DFT results

CdHgSTe (R3m), +3% biaxial strain in the (0001) plane by WC => calculated VBM–CBM gap 0.00 eV
trigonal Bi2Mg2Yb (P-3m1, trigonal), -1.2% biaxial strain in the (0001) plane by SevenNet-0 (machine-learned potential) => average volume per atom 30.4 A^3/atom [measured: unstrained Bi2Mg2Yb (P-3m1): volume 29.57 Å³/atom (173 K, diffraction)]